Calculated properties

- Na2AlInSi4O12 (C2), (001) biaxial strain, ε = +1.2%: DFT-PBE theoretical band-gap energy 4.1 eV
- Li2MgPb (P6_3/mmc), (10-10) biaxial strain, ε = -2.4%: DFT-HSE06 theoretical band-gap energy 0.0 eV
- InGaO3 (R-3), biaxially strained by +1% in the (0001) plane, cell otherwise fixed: HSE06@PBE theoretical band-gap energy 3.1 eV; vs experiment: unstrained InGaO3 (β-Ga2O3 type, C2/m): band gap = 3.3 eV (approximate)
- wurtzite zinc telluride (P6_3mc): HSE06@PBE theoretical band-gap energy 2.2 eV; vs experiment: ZnTe (P63mc): band gap = 2.3 eV (nanostructure, micro-photoluminescence of single nanowires at room temperature)
- PbGeCTe, ultrathin sheet, in-plane strain: +1%, biaxial: rSCAN theoretical band-gap energy 0.0 eV
- NbMoSe2Te2 (P-6m2), -1% biaxial strain in the (0001) plane: rev-vdW-DF2 theoretical band-gap energy 0.0 eV
- CuAu-type Ga0.5In0.5As, (001) biaxial strain, ε = +1%: DFT-PBE theoretical band-gap energy 0.0 eV; vs experiment: Ga0.5In0.5As (alloy): band gap = 0.8 eV (polycrystal, 100 K, direct, n = 5e16 to 2.5e18 cm-3, photoconductivity)
- TaVSn2S6TeSe (P3m1), +2.4% biaxial strain in the (0001) plane: vdW-DF-cx theoretical band-gap energy 0.0 eV
- Hg2B (P4_2/mnm): PBE+D3(BJ) theoretical band-gap energy 0.0 eV
- ordered Sc0.5Ga0.5N (P3m1), sheared by +3.6% between the [11-20] and [0001] axes: DFT-PBEsol theoretical band-gap energy 2.4 eV
- WRuIr2O8 (Cmmm), (100) biaxial strain, ε = -2%: DFT-r2SCAN theoretical band-gap energy 0.0 eV
- CdHgCu4Si2Se8 (Pm): DFT-HSE06 theoretical band-gap energy 1.3 eV